Calculated properties

1. rutile SnO2, +3.6% isotropic strain within the (110) plane: r²SCAN lattice constant a 4.822 Å, lattice constant c 3.323 Å, density 6.484 g/cm³, mean distance to the nearest neighbour 2.087 Å, shortest distance from O to its first shell of neighbours 2.050 Å, longest distance from O to its first shell of neighbours 2.144 Å [experiment: unstrained SnO2 (P42/mnm): a = 4.72, c = 3.18 Å (powder, room-temperature XRD); unstrained SnO2 (tetragonal, P42/mnm): density 7 g/cm³]
2. B1 NbC, +1.5% uniaxial deformation along [111]: DFT-LDA volume 11 Å³/atom [experiment: unstrained NbC (Fm-3m): volume 11.16 Å³/atom (diffraction)]
3. NaScS2O8 (P-3m1): SevenNet-0 (machine-learned potential) volume 14 Å³/atom
4. KSnBrI2 (P21/m, #11): DFT-LDA volume 34 Å³/atom
5. SnCd3SSe3 (R3m): PET-OMat-S (machine-learned potential) volume 24 Å³/atom
6. γ-InSe (R3m, #160), shear strain of +3% between the [1-100] and [0001] directions: r²SCAN+D3(BJ) (remark: without LO-TO splitting) highest zone-center phonon 228 cm-1 [experiment: unstrained InSe (γ (3R), R3m): highest zone-centre phonon 225 cm⁻¹ (single crystal, A1 nonpolar mode, Raman scattering)]
7. ScAl2N3 (I-4m2, #119), +2% strain along the [001] axis, no transverse cell relaxation: WC energy relative to the unstrained cell 3.602 meV/atom, uniaxial stress, positive in tension 4.857 GPa
8. ZrAuCuAl (F-43m, #216): HISS volume 17 Å³/atom
9. TaNbBi2O10 (Amm2, #38): GGA-PBEsol (remark: doubtful) hole mass (harmonic mean over directions) 2.865 m_e
10. BaAuGe3 (I4mm, #107): MACE-MPA-0 (machine-learned potential) volume 24 Å³/atom
11. Rb2TeO4 (I-42m, #121): SevenNet-0+D3(BJ) (machine-learned potential) elastic constant C44 1.73 GPa, Poisson's ratio (Hill average) 0.422, longitudinal speed of sound in a polycrystal 2.696 km/s, transverse speed of sound in a polycrystal 0.988 km/s, elastic Debye temperature 108.4 K
12. SrMg2PtZn (I4mm, #107): GGA-PBEsol resistivity times mean free path, ρλ (in the basal plane) 13.95 10⁻¹⁶ Ω m², resistivity times mean free path, ρλ (along c) 14.22 10⁻¹⁶ Ω m², Poisson's ratio (Hill average) 0.302, longitudinal speed of sound in a polycrystal 3.727 km/s, transverse speed of sound in a polycrystal 1.986 km/s, elastic Debye temperature 234.4 K
13. Tl2SBr6 (Fm-3m, #225): PET-OMAD-S (machine-learned potential) bulk modulus 21 GPa
14. RuCoNiAl3 (P4mm, #99), (110) biaxial strain, ε∥ = +2%, ε⊥ = 0: r²SCAN density of states within about 0.2 eV of the Fermi level 0.359 states/eV per atom, energy relative to the unstrained cell 13.84 meV/atom, mean in-plane stress, positive in tension 8.636 GPa
15. NbRuC (P3m1, #156): GGA-PBEsol (remark: without LO-TO splitting) highest zone-center phonon 624 cm-1
16. Y3RuNi2 (P4/mmm), on the lattice of Y3RuAu2: r²SCAN density of states within about 0.2 eV of the Fermi level 0.588 states/eV per atom, Drude plasma energy (mean over directions) 4.217 eV, Drude plasma energy (in the basal plane) 3.698 eV, Drude plasma energy (along c) 5.098 eV, resistivity times mean free path, ρλ (mean over directions) 14.59 10⁻¹⁶ Ω m², resistivity times mean free path, ρλ (in the basal plane) 18.08 10⁻¹⁶ Ω m²
17. NaMg2AlS4 (I-42m, #121), -1.2% isotropic strain within the (100) plane: PET-OMat-S (machine-learned potential) volume 23 Å³/atom
18. Rb2PbCd2S4 (C2/m, #12): HSE (remark: without LO-TO splitting) highest zone-center phonon 293 cm-1
19. BaVNiP2 (I-4m2, #119): PBEsol+SOC magnetic moment 0.2 μB/atom
20. K3Ag2AuCl6 (C2/m, #12): HSE volume 39 Å³/atom
21. CsAgSnCl6 (P312, #149): AM05 mean electronic relative permittivity 2.735, long-wavelength refractive index (mean over directions) 1.654
22. TiHfSSe3 (P3m1), at 1.5 GPa: HSE12 (remark: doubtful) computed smallest direct gap 0.980 eV
23. InB3N4 (P-4m2, #115): GFN1-xTB (tight binding) lowest optical phonon at the zone centre (negative if imaginary) 131.9 cm⁻¹
24. La2CuSi (Fm-3m): WC density of states within about 0.2 eV of the Fermi level 0.897 states/eV per atom, mean Fermi velocity 2.688 10⁵ m/s
25. ordered AlSb0.75As0.25 (R-3m, #166): vdW-DF3-opt2 density of states within about 0.2 eV of the Fermi level 0.435 states/eV per atom
26. Sr2CaLaIr (P4/mmm): HSE lowest optical phonon at the zone centre (negative if imaginary) 53.51 cm⁻¹
27. K2HSCl (P21/m, #11): DFT-LDA electron effective mass 0.43 m_e
28. SbAlO3 (Pm-3m): HSE computed band gap 2.0 eV
29. RuCd2 (P4/mmm, #123): DFT-LDA (remark: doubtful) density of states within about 0.2 eV of the Fermi level 0.895 states/eV per atom, mean Fermi velocity 3.546 10⁵ m/s
30. Cs4Mg2Pb2As3P (Fmm2, #42), lattice fixed to that of Cs4Mg2Cd2As3P: OFR2 density of states within about 0.4 eV of the Fermi level 0.207 states/eV per atom
31. La2S2HF (P-6m2, #187): r²SCAN electron effective mass 0.48 m_e
32. TiTe2Se (P21/m): rVV10 density of states within about 0.4 eV of the Fermi level 0.328 states/eV per atom, shear modulus (Hill average) 21.56 GPa, Young's modulus (Hill average) 54.64 GPa, highest zone-centre vibration of the computed cell 259.4 cm⁻¹, energy of mixing from TiSe3 and TiTe3 in the P21/m structure -15.98 meV/atom, Poisson's ratio (Hill average) 0.267